crystal & symmetry & system & experimental value & functional & result \\
\hline
Ta$_{3}$ZrMg$_{5}$ & C2/c, monoclinic & - & - & r²SCAN+SOC & DOS near E$_{F}$ (about ±0.4 eV) 0.547 states/eV per atom \\
In$_{2}$Cu$_{2}$NiAuTa$_{2}$ & P$\bar{4}$m2, tetragonal & - & - & r²SCAN+rVV10 & V/N 15.7 Å^3/atom \\
Al$_{4}$Nb$_{2}$La & I4/mmm, tetragonal & - & - & WC & DOS near E$_{F}$ (about ±0.2 eV) 0.800 states/eV per atom \\
carbon dioxide & P4$_{2}$/mnm, tetragonal & at p = 1.5 GPa & CO2 (Pa-3) at ambient pressure: volume = 14.82 Å³/atom (150 K, diffraction) & LDA & V/N 11.0 Å^3/atom \\